crystal & symmetry & case & theory & remark & result & expt. \\
\hline
CdPb2ZnO4 & #44 & at 7.5 GPa & TASK & - & calculated VBM–CBM gap 2.06 eV & - \\
GdCuF6 & #166 & in the LaCuF6 lattice & PBEsol & doubtful & reciprocal of the direction-averaged inverse hole effective mass 1.465 m₀ & - \\
alamosite (PbSiO3) & - & - & PBEsol & - & frequency of the lowest Γ-point optical mode (negative values denote imaginary frequencies) 24.82 cm⁻¹; mean high-frequency relative permittivity 3.976; long-wavelength index of refraction (isotropic average) 1.994 & refractive index 1.961 (at 589 nm, middle principal value) \\
BaBi2Ga2O7 & R32 & - & PBEsol & - & conduction-band effective mass 0.91 m₀ & - \\
LaCu6As2 & P4/mmm & - & HSE06 & - & calculated VBM–CBM gap 0.00 eV & - \\
Pd4Cd3Al & #139 & - & MACE-MPA-0 (machine-learned potential) & without LO-TO splitting & maximum zone-center phonon frequency (no LO-TO splitting) 217 cm⁻¹ & - \\
wurtzite-stannite Cu2ZnSnS4 & - & at 4 GPa & M08-HX & - & calculated VBM–CBM gap 4.40 eV & - \\
W2MoO6 & #162 & - & RPA@r2SCAN & - & ΔE_f -1.84 eV/atom & - \\